According to PBE+D3(BJ), a Sn atom occupying an In lattice site in trigonal Ga3InSe3S in P3m1 (1-in-4 replacement) (remark: doubtful) has a M_tot per cell of 0.094 μ_B and a maximum local spin moment of 0.005 μ_B. At the HSE06+D3(BJ) level, a neutral S vacancy (next to 1 Al and 2 Ga) in triclinic AlGaS3 in P-1 (30-atom host supercell) shows a theoretical maximum bandgap in the neighbourhood of the Fermi energy of 2.266 eV and a theoretical occupied-unoccupied gap of 2.266 eV. At the MACE-MPA-0+D3(BJ) (machine-learned potential) level, a Cd atom occupying an In lattice site in rhombohedral AlInO3 in R32 (1-in-8 replacement) shows a substitution energy of 1.9 eV. According to DFT (PBE), a (11-20)-oriented trigonal AlGaBAs3 surface in P3m1 (5.8 Å thick film) has an E_vac − E_VBM of 4.6 eV. At the DFT (PBE) level, cubic yttrium(III) fluoride in Pm-3m shows an ε_s of 6. As measured, YF3 (Pnma) has a static permittivity of 9.723 (along b, 295 K, polarized infrared reflectance). According to DFT (PBEsol), a (001) film of Ag2Au3 (approximately 7 Å thick, {110} in cubic notation, with zinc replacing the outermost silver) has a theoretical VBM–CBM gap of 0.0 eV. At the DFT-LDA level, a (110) film of TiAu (about 7 Å thick) shows a DOS near E_F (about ±0.2 eV) of 1.339 states/eV per atom, a spin polarization near the Fermi level of 6.94 % and a maximum local spin moment of 0.659 μ_B. At the DFT (PBEsol) level, a (1 1 0)-oriented orthorhombic Ni2CoFe surface in Pmmm (6.0 Å thick film) shows a work function of 5.1 eV. At the r²SCAN+D3(BJ) level, monoclinic BiSbTe3 in P2_1/m shows a theoretical min. direct gap of 0.247 eV. According to DFT (PBE), hcp Ni in P63/mmc has a magnetic moment per atom of 0.6 μB per atom. When Ni (fcc, Fm-3m) is measured, the saturation moment per atom is 0.6 μB. According to DFT (PBEsol), GaScAl2O6 in R3 has a density ρ of 4.636 g/cm³, an average nearest-neighbour interatomic distance of 1.899 Å, an a-axis length of 4.979 Å, a lattice constant c of 13.24 Å, an average distance d_avg from Al to the 6 nearest atoms of 1.928 Å and an average distance d_avg from Sc to the 6 nearest atoms of 2.114 Å. According to PBEsol+D3(BJ), a (1 0 0)-oriented monoclinic Al5In2 surface in C2/m (13.4 Å thick film) (remark: doubtful) has a DOS near E_F (about ±0.2 eV) of 0.425 states/eV per atom. According to DFT (PBE), a (10-10)-oriented trigonal Al3Cu2 surface in P-3m1 (14.4 Å thick film) has an average nearest-neighbour interatomic distance of 2.475 Å, a slab thickness between the outermost nuclei of 13.35 Å and a minimum nearest-neighbour distance of 2.456 Å. According to r2SCAN meta-GGA, trigonal In6SbAs2P3 in P31m has an a-axis length of 7.426 Å, a lattice constant c of 7.060 Å, a density ρ of 5.189 g/cm³, an average nearest-neighbour interatomic distance of 2.601 Å and a minimum nearest-neighbour distance of 2.568 Å. According to DFT (PBEsol), a (11-20)-oriented trigonal W2Ti surface in P-3m1 (11.1 Å thick film) has a surface formation energy of 2.9 J/m². According to DFT (PBE), a (1 1 0)-oriented rock-salt sodium bromide surface in Fm-3m (8.5 Å thick film) has a theoretical min. direct gap of 3.671 eV. In experiments on bulk NaBr (NaCl structure, Fm-3m), the band gap is 7.5 eV.